1. Zn3Hg3Se2Te4 (P3m1): GGA-PBEsol bulk modulus 47 GPa
2. CoPt3Ge2Si2 (Pm): MACE-MPA-0 (machine-learned potential) lowest optical phonon at the zone centre (negative if imaginary) 53.70 cm⁻¹
3. pyrite-type tin(IV) oxide (Pa-3): HSE06@PBE calculated smallest direct gap 2.495 eV; vs lab value: SnO2 (P42/mnm): band gap 3.6 eV (n-type)
4. tantalum niobium phosphide (TaNbP2) (Imm2): GGA-PBE density 8.730 g/cm³, mean distance to the nearest neighbour 2.543 Å, lattice constant a 3.323 Å, lattice constant b 6.678 Å, lattice constant c 5.757 Å, mean distance from the P site to its 6 nearest neighbours 2.543 Å
5. tungsten molybdenum oxide (WMoO6) (Fm-3m), biaxially strained by +3% in the (001) plane, cell otherwise fixed: GGA-PBEsol energy relative to the unstrained cell 39.58 meV/atom, mean in-plane stress, positive in tension 15.38 GPa
6. La2Au4AgPb (R-3m), on the lattice of La2Au4AgGa: GGA-PBE calculated band gap 0.00 eV
7. GeSi6C (Pm), +1.6% uniaxial strain along [010]: GGA-PBEsol lattice constant a 6.043 Å, lattice constant b 3.682 Å, lattice constant c 6.351 Å, density 2.975 g/cm³, mean distance to the nearest neighbour 2.150 Å, shortest distance from C to its first shell of neighbours 1.932 Å
8. tungsten molybdenum nitride (WMo3N2) (C2/m): r²SCAN density of states within about 0.4 eV of the Fermi level 0.542 states/eV per atom
9. Ca2SbCl (P3m1): r²SCAN (remark: doubtful: it includes the strain energy of another functional's geometry) formation energy -1.69 eV per atom
10. B2 AlNi, ε_biax = +1.5% in the (111) plane: EAM (force field) energy relative to the unstrained cell 5.503 meV/atom, mean in-plane stress, positive in tension 5.034 GPa
11. Ga2S2Te (I41md), ε_biax = +0.8% in the (001) plane: GGA-PBEsol calculated smallest direct gap 2.163 eV
12. WSSe (Pm), ε_biax = -3.6% in the (001) plane: r²SCAN+D3(BJ)-ATM (remark: doubtful) mean electronic relative permittivity 10.92, long-wavelength refractive index (mean over directions) 3.305
13. Ge7SiC8 (P3m1), -1.6% biaxial strain in the (0001) plane: LDA density of states within about 0.4 eV of the Fermi level 0.167 states/eV per atom
14. LiNiAl2 (Fm-3m): WC density of states within about 0.2 eV of the Fermi level 0.248 states/eV per atom, mean Fermi velocity 9.333 10⁵ m/s
15. niobium tantalum carbide (NbTa5C6) (P-3m1): PET-OMAD-S (machine-learned potential) (remark: without LO-TO splitting) highest zone-center phonon 696 cm⁻¹
16. rubidium palladium carbide (Rb2PdC2) (P-3m1): GGA-PBEsol lattice constant a 5.334 Å, lattice constant c 5.234 Å, density 3.880 g/cm³, mean distance to the nearest neighbour 2.154 Å; vs lab value: a = 5.358, c = 5.289 Å (diffraction)
17. Al2AsSb (R3m): GGA-PBEsol bulk modulus 61 GPa
18. In4SeS3 (P1), ε_biax = -1.5% in the (001) plane: HSE06@PBE calculated smallest direct gap 2.202 eV
19. yttrium chromium manganese oxide (Y2CrMnO6) (P-6m2), ε_biax = -2.4% in the (10-10) plane: GGA-PBE volume 12.4 Å³ per atom
20. gadolinium scandium oxide (Pnma): GGA-PBEsol (remark: doubtful) hole mass (harmonic mean over directions) 1.038 m_e
21. Ge2ZrSiO6 (Pmm2): GGA-PBE (remark: doubtful: it includes the strain energy of another functional's geometry) formation energy -2.00 eV per atom
22. zinc gallium oxide (Zn3Ga2O6) (R3m): GGA-PBEsol electron effective mass 0.18 electron masses
23. AgAlS2 (P3m1), +1% uniaxial strain along [1-100]: GGA-PBEsol lattice constant a 3.519 Å, lattice constant c 6.739 Å, density 4.601 g/cm³, mean distance to the nearest neighbour 2.397 Å, shortest distance from Ag to its first shell of neighbours 2.390 Å, longest distance from Ag to its first shell of neighbours 2.657 Å; vs lab value: unstrained AgAlS2 (chalcopyrite, I-42d): density 3.94 g/cm³; unstrained AgAlS2 (P3m1): a = 3.5, c = 6.84 Å (diffraction)
24. cadmium zinc oxide (CdZnO2) (P3m1), ε_biax = -1% in the (0001) plane: GGA-PBE (remark: without LO-TO splitting) highest zone-center phonon 517 cm⁻¹